DFT results

1. GeSi3O8 in C2/m, -1% biaxial strain in the (100) plane: PBEsol volume 8.2 Å^3/atom
2. TiZr2N3 in C2/m, monoclinic: PBE volume 11.3 Å^3/atom
3. zinc blende aluminum arsenide in F-43m, cubic, under uniaxial strain of -0.75% in the [111] direction: PBEsol volume 22.8 Å^3/atom; vs lab value: unstrained AlAs (F-43m): volume 22.67 Å³/atom (diffraction)
4. copper gallium oxide in Cmmm, orthorhombic: vdW-DF-cx volume 12.7 Å^3/atom; vs lab value: CuGaO2 (R-3m): volume 11.32 Å³/atom (diffraction)